With PBEsol, we obtain for BaPbTi2O6 (P4/mmm) (remark: doubtful) a formation enthalpy of -2.76 eV atom⁻¹. Calculations on LiNaTe (P4/nmm, #129) with LDA yield a formation enthalpy of -1.05 eV atom⁻¹. Calculations on VTaLi₂O₆ (R3̄, #148) with r2SCAN yield a formation enthalpy of -2.65 eV atom⁻¹. With AM05, we obtain for Cd2HfZrO6 (Fm-3m) (remark: doubtful: it includes the strain energy of another functional's geometry) a formation enthalpy of -2.12 eV atom⁻¹. With PBE, we obtain for Ni₄Pt₃ (Cm, #8) (magnetic ordering: ferromagnetic) a formation enthalpy of -0.07 eV atom⁻¹. With PBE, we obtain for Ni₁₅Sc₅B (P4/mmm, #123) a formation enthalpy of -0.43 eV atom⁻¹. Calculations on WTiLi₂O₆ (R3, #146) with PBE yield a formation enthalpy of -2.47 eV atom⁻¹. Calculations on Hg2TeS (R-3m) with PBE (remark: doubtful: it includes the strain energy of another functional's geometry) yield a formation enthalpy of 0.04 eV atom⁻¹. With MACE-MPA-0+D3(BJ) (machine-learned potential), we obtain for ordered Mg₀.₅Zn₀.₅O (R3m, #160) a formation enthalpy of -2.20 eV atom⁻¹. With SevenNet-0 (machine-learned potential), we obtain for Al₂Ga₂Pr (I4/mmm, #139) a formation enthalpy of -0.46 eV atom⁻¹. Calculations on ordered AlAs₀.₂Sb₀.₈ (R3m, #160) with PBEsol yield a formation enthalpy of -0.15 eV atom⁻¹. With PBE, we obtain for BaPbPI (Pmm2) a formation enthalpy of -0.71 eV atom⁻¹. With PBEsol, we obtain for wurtzite InN (P63mc) a formation enthalpy of -0.02 eV atom⁻¹. In experiments on it, the formation enthalpy is -0.104 eV/atom (298 K). Calculations on ordered Hf₀.₅Zr₀.₅O₂ (Cmmm, #65) with LDA (remark: doubtful: it includes the strain energy of another functional's geometry) yield a formation enthalpy of -3.86 eV atom⁻¹. Calculations on Ta4Si3 (R3m) with r2SCAN (remark: doubtful: it includes the strain energy of another functional's geometry) yield a formation enthalpy of 0.08 eV atom⁻¹. With LDA, we obtain for TlGeI3 (Cmcm) a formation enthalpy of -0.73 eV atom⁻¹. Calculations on Ni2In-type dicobalt germanide with MACE-MPA-0 (machine-learned potential) yield a formation enthalpy of -0.10 eV atom⁻¹. Calculations on InCuO (Pma2) with optB88-vdW (remark: doubtful: it relaxed to a cell whose proportions differ from the given one's by over 8%) yield a formation enthalpy of -0.60 eV atom⁻¹. Calculations on AgMo (Cmmm, #65) with PBE yield a formation enthalpy of 0.50 eV atom⁻¹. Calculations on SnGeSe4 (P-3m1) with r²SCAN+rVV10 yield a formation enthalpy of -0.28 eV atom⁻¹. Calculations on SnCdCa₂F₈ (P4mm, #99) with PBE+D3(BJ) yield a formation enthalpy of -2.93 eV atom⁻¹. With PBE, we obtain for NbRuN₂ (Pmm2, #25) (remark: doubtful: it includes the strain energy of another functional's geometry) a formation enthalpy of -0.24 eV atom⁻¹. Calculations on NbTiGe₂Si₂ (C2, #5) with MACE-MPA-0 (machine-learned potential) yield a formation enthalpy of -0.46 eV atom⁻¹. Calculations on α-quartz SiO2 (P3221) with PBE (remark: doubtful: it includes the strain energy of another functional's geometry) yield a formation enthalpy of -2.79 eV atom⁻¹. In the lab, SiO2 (P3221) shows a formation enthalpy of -910.94 kJ/mol (alpha, 298 K). Calculations on MoNbN₂ (P3̄m1, #164) with LDA yield a formation enthalpy of -1.06 eV atom⁻¹. Calculations on In₂Ni₄MnSc (R3̄m, #166) with MACE-MPA-0 (machine-learned potential) yield a formation enthalpy of -0.26 eV atom⁻¹. Calculations on GeTe (germanium telluride) (P6₃/mmc, #194) with rev-vdW-DF2 yield a formation enthalpy of -0.07 eV atom⁻¹. In the lab, GeTe (R3m) shows a formation enthalpy of -49.6 kJ/mol (at 298 K). Calculations on HfZrS4 (P21/m) with r2SCAN (remark: doubtful: it includes the strain energy of another functional's geometry) yield a formation enthalpy of -1.76 eV atom⁻¹. Calculations on ordered Hf₀.₅Zr₀.₅Ge₀.₅Si₀.₅O₄ (I4̄, #82) with PBE yield a formation enthalpy of -2.79 eV atom⁻¹. Calculations on Sn₈Cu₅Au₃ (Pm, #6) with r2SCAN (remark: doubtful: it includes the strain energy of another functional's geometry) yield a formation enthalpy of -0.05 eV atom⁻¹. Calculations on GaAgOSe (R3m, #160) with PBE (remark: doubtful: it includes the strain energy of another functional's geometry) yield a formation enthalpy of -0.43 eV atom⁻¹. Calculations on ordered Si₀.₅Sn₀.₅ (Imm2, #44) with PET-MAD-S 1.6 (machine-learned potential) yield a formation enthalpy of 0.16 eV atom⁻¹.